Computed values

compound	space group	case	method	remark	result	experiment
tetragonal Ni<sub>8</sub>In	I4/mmm	spins antiparallel between neighbouring (001) planes	r2SCAN meta-GGA	-	density of states within about 0.4 eV of the Fermi level 1.794 states/eV per atom; largest spin moment on one atom 0.123 μB; energy relative to the ferromagnetic start 47.91 meV per Ni atom	-
triclinic MnC18N5H16O4	P-1, No. 2	-	HSE06 hybrid DFT	-	net magnetic moment 0.09 μB per atom	-
Mo4Co4SiGe3	P-43m	-	PET-OMat-S (machine-learned potential)	-	formation energy -0.09 eV per atom	-
rhombohedral CdFeC<sub>2</sub>O<sub>6</sub>	R-3	spins antiparallel between neighbouring (10-10) planes	DFT (PBEsol)	-	calculated band gap 0.20 eV	-
Ge3Si2C	P3m1	+1.5% uniaxial strain along [0001]	r2SCAN-L	-	density of states within about 0.4 eV of the Fermi level 0.123 states/eV per atom	-
C4H5N2O3P	P21/c	at 2 GPa	rVV10	-	volume 9.3 Å³ per atom	C4H5N2O3P (P21/c) at ambient pressure: volume = 10.90 Å³/atom (293 K, diffraction)
Mn3FeRu12	Im-3m	-	DFT (PBEsol)	-	density 11.59 g/cm³; mean distance to the nearest neighbour 2.625 Å; lattice constant a 7.434 Å; mean distance from the Ru site to its 12 nearest neighbours 2.628 Å	-
tetragonal SrAg<sub>2</sub>AuGa<sub>4</sub>	I4/mmm	ε = +3.6% along [001], all other strain components zero	r2SCAN meta-GGA	doubtful	energy relative to the unstrained cell 6.640 meV/atom	-
stolzite (PWO)	-	-	MACE-MPA-0 (machine-learned potential)	-	shear modulus (Hill average) 19.00 GPa; Young's modulus (Hill average) 52.47 GPa; elastic constant C11 101.7 GPa; elastic constant C12 66.78 GPa; elastic constant C13 59.90 GPa; elastic constant C33 88.27 GPa	-
monoclinic TaNb<sub>2</sub>W<sub>3</sub>Al<sub>2</sub>	C2	lattice fixed to that of TaMo<sub>2</sub>W<sub>3</sub>Al<sub>2</sub>	DFT-LDA	-	density of states within about 0.2 eV of the Fermi level 0.929 states/eV per atom	-
tetragonal Cs<sub>2</sub>UO<sub>4</sub> (cesium monouranate)	I4/mmm	(001)-plane biaxial strain: +2.25%, cell clamped out of plane	r2SCAN+D3(BJ)	-	static dielectric constant 14.3	-
tetragonal Ga<sub>3</sub>NAs<sub>2</sub>	I-4m2	-0.8% (001) biaxial strain	PET-OMat-S+D3(BJ) (machine-learned potential)	-	energy relative to the unstrained cell 1.063 meV/atom; mean in-plane stress, positive in tension -1.131 GPa	-
tetragonal Al5NiIrRu3	P4mm	-	HSE06 hybrid DFT	-	formation energy -0.94 eV per atom	-
tetragonal Li<sub>2</sub>O (lithia)	I4<sub>1</sub>/amd	-	RPA@r2SCAN	-	formation energy -1.68 eV per atom	Li2O (anti-fluorite, Fm-3m): formation enthalpy = -142.6 kcal/mol (298 K)
orthorhombic Hf<sub>2</sub>ZrTaW<sub>4</sub>Si<sub>4</sub>	Amm2	-	HSE06 hybrid DFT	-	density of states within about 0.4 eV of the Fermi level 0.510 states/eV per atom	-
tetragonal CdGa<sub>2</sub>	I4/mmm	-	PET-OMat-S (machine-learned potential)	-	elastic constant C44 5.81 GPa; Poisson's ratio (Hill average) 0.439; longitudinal speed of sound in a polycrystal 2.783 km/s; transverse speed of sound in a polycrystal 0.919 km/s; elastic Debye temperature 113.6 K	-
tetragonal Au<sub>5</sub>NiSb	P4/mmm	-	DFT (PBEsol)	-	volume 18.2 Å³ per atom	-
alpha-quartz silicon dioxide	-	shear strain of +3% between the [0001] and [11-20] directions	DFT (PBEsol)	doubtful	hole mass (harmonic mean over directions) 3.962 m_e	-
monoclinic NbCo<sub>3</sub>NiAg	Cm	ordered, space group Cm, 33% unlike pairs	DFT (PBEsol)	-	volume 12.2 Å³ per atom	-
orthorhombic LaRuIrAsP	Imm2	-	MS0	-	density of states within about 0.4 eV of the Fermi level 0.457 states/eV per atom	-
monoclinic C<sub>7</sub>H<sub>3</sub>F<sub>2</sub>As	P2<sub>1</sub>/m	pressure: 4 GPa	r2SCAN+D3(BJ)	-	mean electron effective mass 1.80 electron masses	-
Mg3PbZn2S6	P1	on the lattice of Mg3HgZn2S6	HSE06 hybrid DFT	-	calculated smallest direct gap 2.787 eV	-
orthorhombic GeSiCSn	I2<sub>1</sub>2<sub>1</sub>2<sub>1</sub>	-	GW (G0W0@r2SCAN)	-	calculated smallest direct gap 1.210 eV	-
V7Cr6	R-3m	-	DFT (PBEsol)	-	volume 12.5 Å³ per atom	-
Ga7AlN8	Cm	-	r2SCAN meta-GGA	-	lattice constant a 21.40 Å; lattice constant b 3.178 Å; lattice constant c 5.503 Å; density 5.758 g/cm³; mean distance to the nearest neighbour 1.933 Å; β of the conventional cell 104.9 °	-
NbSe	P-6m2	on the lattice of NbS	r2SCAN meta-GGA	-	mean distance to the nearest neighbour 2.524 Å; mean distance from the Se site to its 6 nearest neighbours 2.524 Å	-
triclinic C<sub>14</sub>H<sub>12</sub>N<sub>2</sub>S<sub>4</sub>	P-1	-	r2SCAN+D3(BJ)	-	calculated band gap 0.88 eV	-
trigonal TiTa<sub>2</sub>W<sub>6</sub>	P-31m	-	DFT (PBEsol)	-	formation energy -0.08 eV per atom	-
trigonal CrCdO<sub>6</sub>I	P-31c	-	PET-OMat-S (machine-learned potential)	-	transverse speed of sound in a polycrystal 2.923 km/s; elastic Debye temperature 416.8 K	-
Cu2InSn	Pmc21	-	DFT (PBEsol)	-	volume 17.4 Å³ per atom	-
NaMg3CdP3	Pmm2	-	DFT (PBEsol)	-	mean electron effective mass 0.40 electron masses	-
tetragonal Sr<sub>2</sub>HfNiO<sub>6</sub>	P4/mmm	ordered, space group P4/mmm, 33% unlike pairs	DFT (PBEsol)	doubtful	energy relative to the Fm-3m order 60.62 meV/atom	-